Benchmark for MgI2 (P-3m1)

### Volume
| source | value | notes |
|---|---|---|
| PBE | 40.09 Å³/atom | calculated |
| expt. | 34.18 Å³/atom | 150 K, diffraction |

### Cohesive energy
| source | value | notes |
|---|---|---|
| PBE | 2.44 eV/atom | calculated |
| expt. | 2.52 eV per atom | heats of formation |
| expt. | 180 kcal/mol, or 2.602 eV per atom | - |
| expt. | 174.3 kcal/mol, or 2.519 eV per atom | 298 K |

### Formation energy
| source | value | notes |
|---|---|---|
| PBE | -1.068 eV/atom | calculated |
| expt. | -86 kcal/mol, or -1.24 eV/atom | formation enthalpy, 298 K |
| expt. | -363.8 kJ/mol, or -1.257 eV/atom | formation enthalpy, 298 K |
| expt. | -364 kJ/mol, or -1.258 eV/atom | formation enthalpy, 298 K |

### Density
| source | value | notes |
|---|---|---|
| PBE | 3.84 g/cm³ | calculated |
| expt. | 4.43 g/cm³ | 298 K |